DFT results

When K incorporated on the Sr sublattice in SrP4 [P-1, #2] (1 out of 6) is calculated with HSE, the calculated largest energy gap near the Fermi level is 0.886 eV and the calculated energy gap between occupied and unoccupied states is 0.000 eV.

When a nanosheet of ordered W0.4Mo0.6S0.4Se1.6 is calculated with SCAN+rVV10, the calculated largest energy gap near the Fermi level is 1.710 eV and the calculated energy gap between occupied and unoccupied states is 1.710 eV.

When Ti substituting for Sc in Y2ScAlO6 [R-3] (1 in 4) is calculated with HSE, the calculated largest energy gap near the Fermi level is 2.930 eV, the calculated energy gap between occupied and unoccupied states is 2.846 eV, the net spin magnetization integrated over the cell is 1 μB and the max. atomic spin moment ms is 0.672 μB.

When Nb incorporated on the Cu sublattice in wurtzite-stannite MgCu2SiS4 (1 out of 8) is calculated with HSE, the calculated largest energy gap near the Fermi level is 1.197 eV, the calculated energy gap between occupied and unoccupied states is 1.197 eV, the net spin magnetization integrated over the cell is 4 μB and the max. atomic spin moment ms is 2.009 μB. Measurements on undoped MgCu2SiS4 (Pmn21) find a band gap of 3.2 eV (powder, UV/Vis/NIR diffuse reflectance).

When Cl incorporated on the O sublattice (6-fold site) in BaSr2MgSi2O8 [P-3m1, #164] (1 out of 24) is calculated with DSH (remark: doubtful), the calculated largest energy gap near the Fermi level is 3.925 eV.

When a neutral O vacancy (site 4 of 4) in SnGe3O8 [P2/m] (48-atom cell) is calculated with HSE, the calculated largest energy gap near the Fermi level is 2.048 eV and the calculated energy gap between occupied and unoccupied states is 2.048 eV.

We ran HSE on Cd substituting for Cu in Cu2GaAlTe4 [I-42m] (1 in 8) and found that its calculated largest energy gap near the Fermi level is 0.903 eV and its calculated energy gap between occupied and unoccupied states is 0.000 eV. In the lab, Cu2GaAlTe4 (alloy, I-42d) shows a band gap of 1.65 eV (film, optical absorption).

When a neutral Al-on-Ga antisite in Li3AlGa2O6 [C2/m] (36-atom cell) is calculated with GW (G₀W₀@PBEsol), the calculated largest energy gap near the Fermi level is 7.018 eV and the calculated energy gap between occupied and unoccupied states is 7.018 eV.

When MgSnN2 [Pna21] is calculated with SOGGA11, the calculated largest energy gap near the Fermi level is 1.320 eV and the calculated energy gap between occupied and unoccupied states is 1.320 eV. Experimentally, MgSnN2 (alloy, Fm-3m) has a band gap of 2.3 eV.

We ran DD-r2SCANH on Bi substituting for Sn in CaSnO3 [Pnma] (1 in 8) and found that its calculated largest energy gap near the Fermi level is 2.143 eV, its calculated energy gap between occupied and unoccupied states is 1.743 eV, its net spin magnetization integrated over the cell is 1 μB and its max. atomic spin moment ms is 0.182 μB. Measurements on undoped CaSnO3 (orthorhombic perovskite, Pnma) find a band gap of 4.4 eV.

We ran RS-DDH on ringwoodite (dimagnesium silicate) and found that its calculated largest energy gap near the Fermi level is 8.503 eV and its calculated energy gap between occupied and unoccupied states is 8.503 eV. When Mg2SiO4 (forsterite, Pnma) is measured, the band gap is 8.7 eV (300 K, normal-incidence specular reflectance).

We ran GGA-PBEsol on Nb substituting for Pt in Ba4PtO6 [R-3c] (1 in 4) and found that its calculated largest energy gap near the Fermi level is 1.885 eV and its calculated energy gap between occupied and unoccupied states is 0.000 eV.

When a neutral Se-on-Te antisite (site 2 of 4) in Hf4SSe3Te4 [Pm] (24-atom cell) is calculated with PBE0+SOC, the calculated largest energy gap near the Fermi level is 0.891 eV and the calculated energy gap between occupied and unoccupied states is 0.891 eV.

When tristrontium tungstate (Sr3WO6) [P2_1/c, #14] is calculated with r2SCAN+D3(BJ), the calculated largest energy gap near the Fermi level is 3.526 eV and the calculated energy gap between occupied and unoccupied states is 3.526 eV.

When ordered MoS1.5Te0.5 [P-3m1, #164] is calculated with GW (G₀W₀@r2SCAN), the calculated largest energy gap near the Fermi level is 0.517 eV and the calculated energy gap between occupied and unoccupied states is 0.517 eV.

We ran HSE on Si substituting for P (site 3 of 4) in Ga4Al3P7 [I-4m2] (7.14% Si) and found that its calculated largest energy gap near the Fermi level is 1.704 eV and its calculated energy gap between occupied and unoccupied states is 0.000 eV.

When Pb2CdSn2S5 [C2/m, #12] is calculated with HSE, the calculated largest energy gap near the Fermi level is 0.657 eV and the calculated energy gap between occupied and unoccupied states is 0.657 eV.

When 1:2 ordered perovskite barium calcium tantalate is calculated with HSE, the calculated largest energy gap near the Fermi level is 4.888 eV and the calculated energy gap between occupied and unoccupied states is 4.888 eV.

We ran HISS on Br incorporated on the Cl sublattice (4-fold site) in ordered Rb0.5Li0.5Cl [P4/nmm, #129] (6.25% Br doping) and found that its calculated largest energy gap near the Fermi level is 6.516 eV and its calculated energy gap between occupied and unoccupied states is 6.516 eV.

We ran r²SCAN on Al incorporated on the Ru sublattice in Ba2LaRuO6 [R-3, #148] (1 out of 4) (remark: not the ground state) and found that its calculated largest energy gap near the Fermi level is 0.620 eV and its calculated energy gap between occupied and unoccupied states is 0.000 eV.

When Cs2LiMnH6 [P-3, #147] is calculated with LAK, the calculated largest energy gap near the Fermi level is 1.533 eV and the calculated energy gap between occupied and unoccupied states is 1.009 eV.

We ran r²SCAN on InAl3PAs3 [Pmm2] and found that its calculated largest energy gap near the Fermi level is 1.605 eV and its calculated energy gap between occupied and unoccupied states is 1.605 eV.

When CsK2Br3 [P-3m1] is calculated with HISS, the calculated largest energy gap near the Fermi level is 5.981 eV and the calculated energy gap between occupied and unoccupied states is 5.981 eV.

When Si substituting for P in InGaPSb [P3m1] (1 in 9) is calculated with r²SCAN, the calculated largest energy gap near the Fermi level is 0.424 eV and the calculated energy gap between occupied and unoccupied states is 0.000 eV.